r²SCAN predicts that hexagonal YGaO3 (space group P63cm) has a volume of 12.3 A^3/atom.

r²SCAN+rVV10 gives TaNbSe (space group No. 129) a volume of 18.8 A^3/atom.

the study of doping limits (r²SCAN+rVV10, against HSE06's band edges) gives CuHg2AlTe4 (space group I-4) an E_F − E_V at the p-type doping limit of 0.04 eV, an n-type doping limit below the conduction band minimum of 0.35 eV and a higher of the two doping limits, each measured into the gap from its band edge of 0.35 eV.

r²SCAN gives Sc2Te (space group Pnma) a volume of 23.7 A^3/atom.

r²SCAN for the defects, against the other code's G0W0 band edges predicts that In₂O₂(TeO₃) (space group No. 14) has a p-type Fermi-level pinning energy relative to the G₀W₀ valence band maximum of 2.49 eV and an n-type doping limit below the G0W0 CBM of 0.40 eV.

r²SCAN gives D019 trititanium aluminide a magnetic moment of 0.00 μ_B/atom.

r²SCAN gives K₂GeSe₃(101) surface (space group No. 2) (remark: on (101), C next to Ge, H to Se) a dissociation barrier of adsorbed CH₄ (r2SCAN) of 2.58 eV, an activation barrier E_a for dissociative adsorption of CH₄(g) calculated with the r2SCAN functional of 2.471 eV, an E_ads(dissociated CH₄, adjacent fragments, r2SCAN) of 1.38 eV and a r²SCAN transition state energy for dissociative chemisorption of CH₄ of 2.47 eV.

r²SCAN predicts that Ca₂ZnO₃(100) surface (space group No. 36) has an E_surf of 0.89 J/m^2.

LDA gives BiSb₂Te₃ (space group No. 164) a volume of 31.2 A^3/atom.

HSE gives Ba3GeO5 (space group I4/mcm) a theoretical bandgap of 4.55 eV.

r²SCAN gives CaCu₂O₂ (space group No. 141) a contribution of {001} to the surface area of the equilibrium crystal shape (ECS) of 0.0 %.

RPBE gives Zr₃N₂ (space group No. 167) (remark: −2.22 eV on another face) an adsorption energy of CO calculated with the RPBE functional of -1.796 eV.

HSE gives mullite-type Al₅O₆(BO₃) a theoretical bandgap of 6.79 eV.

the study of a defect in HSE06 (with r²SCAN+rVV10's lattice and size correction) gives Nb on Nd's site in Nd3S2Br5 (space group Pnma) (remark: 4f levels left out) a donor ionisation energy E_C − E_D calculated with HSE06 of 2.15 eV, an acceptor transition level of the defect above the valence band maximum (HSE06) of 3.01 eV and a deepest defect transition level measured from the nearer of the VBM and CBM (HSE06) of 1.75 eV.

the study of a defect (r²SCAN+rVV10, against HSE06's band edges) gives the Coᵢ defect in WSe₂ (tungsten diselenide) (space group No. 194) a formation energy of the defect with the Fermi level at mid-gap, under growth conditions that favour it of 2.13 eV and a midgap interstitial formation energy E_form relative to the elemental phase of 2.13 eV.

r²SCAN gives Li₃SnB₅O₁₀ (space group No. 2) a shear modulus G of 20 GPa and a Young's modulus E of 50 GPa.

r²SCAN predicts that Li2MgHg (space group F-43m) has a theoretical bandgap of 0.00 eV.

r²SCAN gives Co₃Sn₅Si(110) surface (space group No. 12) an E_surf of 0.96 J/m^2.

r²SCAN+rVV10 predicts that the (31-1) surface of AgZnGaS3 (space group Cm) has an E_surf of 0.69 J/m^2.

r²SCAN gives the (210) surface of CaGeN (space group P4/nmm) an E_vac − E_F of 2.97 eV.

r²SCAN predicts that Na₂CdSnS₄ (space group No. 82) has a shear modulus G of 9 GPa and a Young's modulus E of 24 GPa.

r²SCAN gives hexagonal ScRuSi(11-21) surface an E_surf of 2.06 J/m^2.

r²SCAN+U predicts that MnVO4 (space group C2/c) has a magnetic moment of 0.00 μ_B/atom.

r²SCAN predicts that AgCdAlTe₃ (space group No. 122) (elements: metals) has a lowest E_f (antisite pair) of 0.20 eV.

the study of a defect (r²SCAN, against HSE06's band edges) gives interstitial Cu in Ag2Ga2Se3S (space group C2) a formation energy of the defect with the Fermi level at mid-gap, under growth conditions that favour it of 1.22 eV and a midgap interstitial formation energy E_form relative to the elemental phase of 0.91 eV.

r²SCAN gives Ni₅(PO₄)₄ (space group No. 2) a density ρ of 4.22 g/cm3, an E_compound − E_competing phases of 53 meV/atom, a cohesive energy of 5.10 eV/atom and a density of states at the Fermi level of 0.20 per eV per atom.

PBEsol ΔSCF, scaled to measurement predicts that SrB2S4 (space group R-3) has an estimated E_abs (Ce³⁺, lowest 4f→5d) of 3.13 eV.

rev-vdW-DF2 predicts that ScHBr₂ (space group No. 194) has a theoretical bandgap of 2.48 eV.

DD-r²SCANH with spin-orbit coupling predicts that La₂SiO₄(CN₂) (space group No. 14) has a DD-r²SCANH E_g(min. direct) − E_g(fundamental) of 0.13 eV.

HSE predicts that Hf₃SnO₈ (space group No. 121) has a theoretical bandgap of 5.49 eV.

BEEF-vdW against the same structure relaxed again predicts that SrO₂ (strontium peroxide) (space group No. 139) (compare: structure) has an E − E_ref in BEEF-vdW (ref: lower-energy structure in the trial report) of 35 meV/atom.

r²SCAN+U+rVV10 gives Ti₂SnO₆(10-11) surface (space group No. 162) an E_surf of 1.20 J/m^2.